Calculated properties

At the GGA-PBEsol level, NiLi2CuO4 in P2/m, no. 10 shows a D(E) averaged from about 0.2 eV below to about 0.2 eV above EF of 0.534 states/eV per atom, a spin polarisation in the vicinity of the Fermi level of 2.67 % and a highest spin magnetic moment among all atomic sites of 0.734 μ_B. At the DFT-LDA level, Hf2VIn in P4/mmm, no. 123 shows a D(E) averaged from about 0.2 eV below to about 0.2 eV above EF of 1.089 states/eV per atom and an average electron speed at the Fermi level of 2.778 10⁵ m/s. At the r²SCAN level, RhCo2Pt2 in C2/m shows a D(E) averaged from about 0.2 eV below to about 0.2 eV above EF of 0.809 states/eV per atom, a spin polarisation in the vicinity of the Fermi level of -42.05 % and a highest spin magnetic moment among all atomic sites of 2.173 μ_B. At the OFR2 level, Zr2CoNiSi2 in C2/m, no. 12 ([100] axis strained uniaxially by -0.75%) shows a D(E) averaged from about 0.2 eV below to about 0.2 eV above EF of 0.575 states/eV per atom. At the rVV10+U level, GdPd2In3 in P6/mmm, no. 191 shows a D(E) averaged from about 0.2 eV below to about 0.2 eV above EF of 0.432 states/eV per atom, a spin polarisation in the vicinity of the Fermi level of -5.32 % and a highest spin magnetic moment among all atomic sites of 6.936 μ_B. At the vdW-DF-cx level, AgNi2InSb in P3m1, no. 156 shows a D(E) averaged from about 0.2 eV below to about 0.2 eV above EF of 0.375 states/eV per atom. At the r²SCAN level, ScHf2NbC4 in P2/m, no. 10 shows a D(E) averaged from about 0.2 eV below to about 0.2 eV above EF of 0.142 states/eV per atom. According to AM05, Ti2TaAl3 in Cmmm (-1.2% uniaxial strain along [100]) has a D(E) averaged from about 0.2 eV below to about 0.2 eV above EF of 0.680 states/eV per atom. At the r²SCAN+SOC level, SrLaRu2Pb2 in P4mm (remark: doubtful: the average over energy may be far from the value at the Fermi level itself, and can even change the other way) shows a D(E) averaged from about 0.2 eV below to about 0.2 eV above EF of 0.735 states/eV per atom. According to revTPSS, PdCu2Al3 in P4/mmm, no. 123 (-0.8% biaxial strain parallel to (001)) has a D(E) averaged from about 0.2 eV below to about 0.2 eV above EF of 0.227 states/eV per atom. At the r²SCAN level, HfZrTa2NbC5 in Imm2, no. 44 shows a D(E) averaged from about 0.2 eV below to about 0.2 eV above EF of 0.298 states/eV per atom. According to SCAN+rVV10, TmMn2Sn2 in I4/mmm, no. 139 has a D(E) averaged from about 0.2 eV below to about 0.2 eV above EF of 1.192 states/eV per atom, a spin polarisation in the vicinity of the Fermi level of -52.53 % and a highest spin magnetic moment among all atomic sites of 3.578 μ_B. According to WC, Co2NiCuAl4 in Amm2, no. 38 has a D(E) averaged from about 0.2 eV below to about 0.2 eV above EF of 0.496 states/eV per atom. Experimentally, UGa2 (P6/mmm) has an ordered moment of 3 μB (for U, neutron diffraction). At the PBEsol+SOC level, UGa2 in P6/mmm, no. 191 (remark: doubtful: the cell's symmetry or starting geometry may have kept it from a lower structure) shows a D(E) averaged from about 0.2 eV below to about 0.2 eV above EF of 1.602 states/eV per atom, a highest spin magnetic moment among all atomic sites of 1.739 μ_B and a maximum magnitude of the site-projected orbital moment of 1.045 μ_B. According to AM05, La2OsFeSi4 in Amm2, no. 38 has a D(E) averaged from about 0.2 eV below to about 0.2 eV above EF of 0.596 states/eV per atom. According to GGA-PBEsol, La6Pt2Au in P-31m, no. 162 has a D(E) averaged from about 0.2 eV below to about 0.2 eV above EF of 1.494 states/eV per atom.